First-principles data

| Formula | Symmetry | System | Method | Atomic volume [A^3/atom] | observed |
|---|---|---|---|---|---|
| wurtzite GaAs | P63mc | - | PET-OMat-S (machine-learned potential) | 23.8 | GaAs (F-43m): volume 22.59 Å³/atom (diffraction) |
| tetragonal Pt5IrNb2 | I4/mmm | uniaxially strained by -1% along [100] | DFT-r2SCAN | 15.5 | - |
| rhombohedral Pd3Se2 | R32 | - | DFT-HSE06 | 18.8 | - |
| tetragonal Co4WMoTi6 | I4/mmm | - | EAM (force field) | 15.1 | - |
| Sc3WZn2 | P4/mmm | - | r2SCAN+D3(BJ)-ATM | 18.3 | - |
| monoclinic Si3C | C2/m | (001) in-plane biaxial strain of -1.5% | GFN1-xTB (tight binding) | 16.1 | - |
| cubic AlCu2Ti | Fm-3m | uniaxially strained by -3% along [110] | DFT-HSE06 | 13.4 | unstrained AlCu2Ti (Fm-3m): volume 13.66 Å³/atom (diffraction) |
| triclinic Ga4Te3Se3 | P1 | - | PBEsol+D3(BJ) | 26.2 | - |
| tetragonal hafnium monosulfide | I41md | - | HISS | 16.9 | - |
| cubic Ti3HfCN3 | Pm-3m | - | DFT (LDA) | 9.8 | - |
| trigonal InGe2SbSe5 | P3m1 | - | rVV10 | 26.3 | - |
| PdAuZn | I4mm | - | DFT (LDA) | 14.4 | - |
| wurtzite indium phosphide | P63mc | uniaxially strained by +1.5% along [1-100] | DFT-r2SCAN | 25.9 | unstrained InP (F-43m): volume 25.03 Å³/atom (diffraction) |
| TaV2Mo5 | I4/mmm | - | DFT-PBEsol | 14.9 | - |
| tetragonal Ca2SeH2 | I4/mmm | - | DFT-PBEsol | 16.2 | - |
| trigonal Pb3SnGe4 | P3m1 | - | DFT (LDA) | 29.5 | - |
| tetragonal ZnAgAsSe4 | I-4 | - | r2SCAN+D3(BJ)-ATM | 24.3 | - |
| rhombohedral Co4As4SeS3 | R3 | - | PET-OMat-S (machine-learned potential) | 14.9 | - |
| Nb2VMo | C2 | - | DFT-HSE06 | 16.1 | - |
| cubic InNi2 | Fd-3m | - | DFT (LDA) | 13.0 | InNi2 (P63/mmc): volume 12.97 Å³/atom (diffraction) |
| LiZnInSe3 | P1 | - | PET-OMAD-S (machine-learned potential) | 24.6 | - |
| trigonal Be2Sn2SSe3 | P3m1 | - | PET-OMAD-S (machine-learned potential) | 23.4 | - |
| CaInAlGe2 | P3m1 | - | PET-OMAD-S (machine-learned potential) | 22.8 | - |
| cubic WRbCs2Br6 | Fm-3m | - | PET-MAD-S 1.6 (machine-learned potential) | 38.2 | - |